NbCo3 [P63mc]; revTPSS; magnetic moment: 0.6 μB/atom [experimental value: NbCo3 (C15, Fd-3m): saturation moment per atom 0.128 μB]
cubic Nb₃Sn; r2SCAN+rVV10; magnetic moment: 0.1 μB/atom
red bronze KMo3O9 [C2/m]; vdW-DF2; magnetic moment: 0.0 μB/atom
cubic FeV₂O₄ [Fd3̄m, no. 227]; vdW-DF3-opt2; magnetic moment: 0.0 μB/atom [experimental value: saturation moment per atom 0.151 μB (spinel, 4 K)]
schreibersite (Fe₃P); AM05; magnetic moment: 1.3 μB/atom [experimental value: saturation moment per atom 1.38 μB]
B2 RuGa; PBEsol; magnetic moment: 0.0 μB/atom
hexagonal Sc₂Al [P6₃/mmc, no. 194]; r2SCAN; magnetic moment: 0.3 μB/atom
tetragonal EuIrGe₃ [I4mm, no. 107]; r2SCAN0; magnetic moment: 1.4 μB/atom [experimental value: saturation moment per atom 1.4 μB (single crystal, in a saturating field, high-field magnetization)]
D022 VAl₃ [I4/mmm, no. 139]; B3LYP; magnetic moment: 0.0 μB/atom
heazlewoodite (Ni₃S₂); vdW-DF-cx; magnetic moment: 0.0 μB/atom
Cr2SiO4 [Fddd]; revTPSS (remark: in its own antiferromagnetic order); magnetic moment: 0.0 μB/atom
hcp Er; RPBE (remark: 4f moments left out); magnetic moment: 0.0 μB/atom [experimental value: saturation moment per atom 9.1 μB (low-temperature saturation magnetization)]
1T-VCl₂; SCAN (remark: in its own antiferromagnetic order); magnetic moment: 0.0 μB/atom
cubic Cs [Im3̄m, no. 229]; r2SCAN; magnetic moment: 0.0 μB/atom
orthorhombic Ba₂GdInSe₅ [Cmc2₁, no. 36]; AM05 (remark: in its own antiferromagnetic order); magnetic moment: 0.0 μB/atom
filled skutterudite CeFe4P12 [Im-3]; PBEsol; magnetic moment: 0.0 μB/atom
GdRu2 [P63/mmc]; PBEsol; magnetic moment: 2.3 μB/atom [experimental value: saturation moment per atom 2.1 μB (MgZn2 type, 0 K)]
C15 YFe2 [Fd-3m]; r2SCAN+D4; magnetic moment: 1.2 μB/atom [experimental value: saturation moment per atom 0.967 μB (0 K)]
orthorhombic CrAs [Pnma, no. 62]; revPBE+D3 (remark: in its own antiferromagnetic order); magnetic moment: 0.0 μB/atom [experimental value: CrAs (zincblende, F-43m): saturation moment per atom 1.5 μB (film, 300 K, epitaxial on GaAs(001), field in plane, SQUID magnetometry)]
C15 LuRh₂ [Fd3̄m, no. 227]; HSE06+D3; magnetic moment: 0.0 μB/atom
rhombohedral MnPSe₃ [R3̄, no. 148]; BLYP (remark: it relaxed far from the starting structure; in its own antiferromagnetic order); magnetic moment: 0.0 μB/atom
Heusler Co2FeGe [Fm-3m]; PBE; magnetic moment: 1.4 μB/atom [experimental value: saturation moment per atom 1.498 μB (polycrystal, saturation magnetization)]
UAs2 [P4/nmm]; LDA (remark: in its own antiferromagnetic order); magnetic moment: 0.0 μB/atom
trigonal RbFeMo₂O₈ [P3̄m1, no. 164]; optB88-vdW (remark: in its own antiferromagnetic order); magnetic moment: 0.0 μB/atom